Experimentally, BN (phase not stated) has a band gap of 6.4 eV (300 K, indirect). We ran PBE0 on w-BN [P63mc] and found that its calculated band gap is 7.4 eV.
Experimentally, unstrained LaCl3 (P63/m) has a band gap of 7.0 eV. When hexagonal LaCl3 ((0001) in-plane biaxial strain of -3%) is calculated with HSE, the calculated band gap is 5.9 eV.
As measured, unstrained ZnSe (F-43m) has a band gap of 2.67 eV (300 K, direct). When cubic ZnSe (uniaxially strained by +2% along [001], zero transverse strain) is calculated with GW (G0W0@PBE), the calculated band gap is 2.2 eV.
In experiments on CaF2 (Fm-3m), the band gap is 12.0 eV (approximate value). When cubic CaF2 is calculated with RPBE, the calculated band gap is 7.1 eV.
When ZnO (F-43m) is measured, the band gap is 3.27 eV (zinc blende). We ran PBE0@PBE on cubic ZnO [F-43m] and found that its calculated band gap is 3.2 eV.
As measured, CdS (sphalerite, F-43m) at ambient pressure has a band gap of 2.42 eV (298 K). When zinc-blende CdS (under 4 GPa) is calculated with GW (G0W0@PBE), the calculated band gap is 2.1 eV.
Measurements on Ta3Au (Pm-3n) find a band gap of 0 eV (A15, a metal, no gap). When A15 Ta3Au is calculated with vdW-DF-C09, the calculated band gap is 0.0 eV.
When unstrained HfRh3 (Cu3Au type, Pm-3m) is measured, the band gap is 0 eV (a metal, no gap). When cubic HfRh3 [Pm-3m] ((001) in-plane biaxial strain of -2.4%) is calculated with r²SCAN, the calculated band gap is 0.0 eV.
As measured, unstrained CuRhO2 (3-layer polytype, R-3m) has a band gap of 1.9 eV (powder, absorption edge in diffuse reflectance). When 3R-CuRhO2 ((0001) in-plane biaxial strain of -0.8%) is calculated with optB86b-vdW, the calculated band gap is 0.7 eV.
Experiment gives unstrained Cd (P63/mmc) a band gap of 0 eV (a metal, no gap). When hcp Cd (+3% shear, axes [0001] and [11-20]) is calculated with GGA-PBEsol, the calculated band gap is 0.0 eV.
Measurements on SrRh2 (Fd-3m) find a band gap of 0 eV (a metal, no gap). When cubic SrRh2 [Fd-3m] is calculated with r2SCAN+SOC, the calculated band gap is 0.0 eV.
When tetragonal TiGa2 [I4/mmm] (in the unit cell of TiAl2) is calculated with GGA-PBEsol, the calculated band gap is 0.0 eV.
When NaN3 [R-3m] (+3% uniaxial strain along [11-20], other dimensions held) is calculated with HSE06@PBE, the calculated band gap is 5.3 eV.
When tetragonal Ti2Pt2GeSi [P-4m2] (+2.25% shear, axes [001] and [110]) is calculated with GW (G0W0@PBEsol), the calculated band gap is 1.2 eV.
When RbF (Fm-3m) at ambient pressure is measured, the band gap is 10.4 eV. We ran GW (G0W0@PBE) on rock-salt RbF [Fm-3m] (under 1 GPa) and found that its calculated band gap is 9.1 eV.
In the lab, unstrained BP (F-43m) shows a band gap of 2.0 eV (300 K). When wurtzite BP [P63mc] (+0.8% biaxial strain in the (11-20) plane) is calculated with PBE+rVV10L, the calculated band gap is 1.0 eV.
Experimentally, Ag3Sb (phase not stated) has a band gap of 0 eV (metallic, no gap). We ran GGA-PBEsol on trigonal Ag3Sb [P-3m1] and found that its calculated band gap is 0.0 eV.
In experiments on Ba2ZnTeO6 (12-layer polytype, R-3m), the band gap is 3.52 eV (powder, UV-visible absorption). We ran HSE06@PBE on cubic Ba2ZnTeO6 [Fm-3m] and found that its calculated band gap is 2.4 eV.
As measured, unstrained AlAs (cubic, F-43m) has a band gap of 2.16 eV (indirect). When zinc-blende AlAs [F-43m] (-2.4% biaxial strain in the (110) plane) is calculated with GGA-PBEsol, the calculated band gap is 1.0 eV.
We ran DFT-LDA on half-Heusler ZrCoSb [F-43m] and found that its calculated band gap is 1.1 eV.
We ran PBE0 on B2AlAs3 [I-4m2] and found that its calculated band gap is 2.0 eV.
In experiments on CaS (Fm-3m), the band gap is 4.43 eV (roughly, an indirect gap between Γ and X, at an unstated temperature). We ran GW (G0W0@PBE) on rock-salt CaS and found that its calculated band gap is 4.1 eV.
When tetragonal GaAl2BN4 [I-42m] ((100) in-plane biaxial strain of -0.8%) is calculated with DFT-LDA, the calculated band gap is 3.0 eV.
When HP3-SiS2 is calculated with HSE06@PBE, the calculated band gap is 4.0 eV.
Experiment gives unstrained SrSe (NaCl type, Fm-3m) a band gap of 3.81 eV (single crystal, 2 K, indirect, X conduction band to Γ valence band). When cubic SrSe [Fm-3m] (in the unit cell of BaSe) is calculated with B3PW91, the calculated band gap is 3.5 eV.
Measurements on unstrained GaP (zincblende, F-43m) find a band gap of 2.27 eV (300 K). When cubic GaP ((001) in-plane biaxial strain of +0.8%) is calculated with GW (G0W0@LDA), the calculated band gap is 2.1 eV.
We ran HSE on rhombohedral Ba2CuO2Cl [R-3m] (uniaxially strained by +1.5% along [0001], zero transverse strain) and found that its calculated band gap is 4.0 eV.
When LiIrIn2 [Fm-3m] is calculated with r²SCAN, the calculated band gap is 0.0 eV.
When rhombohedral AlZrCN [R3m] is calculated with GGA-PBE, the calculated band gap is 0.0 eV.
Experimentally, InP (F-43m) has a band gap of 1.3 eV (p-type). When cubic InP [F-43m] is calculated with B3PW91, the calculated band gap is 1.7 eV.
When unstrained SnS2 (P-3m1) is measured, the band gap is 2.17 eV. We ran GW (G0W0@PBE) on berndtite (SnS2) [P-3m1] ((0001) in-plane biaxial strain of -0.8%) and found that its calculated band gap is 2.0 eV.
In the lab, unstrained GaAs (sphalerite, F-43m) shows a band gap of 1.43 eV (at Γ). We ran GW (G0W0@LDA) on cubic GaAs ((111) in-plane biaxial strain of -1.5%) and found that its calculated band gap is 1.1 eV.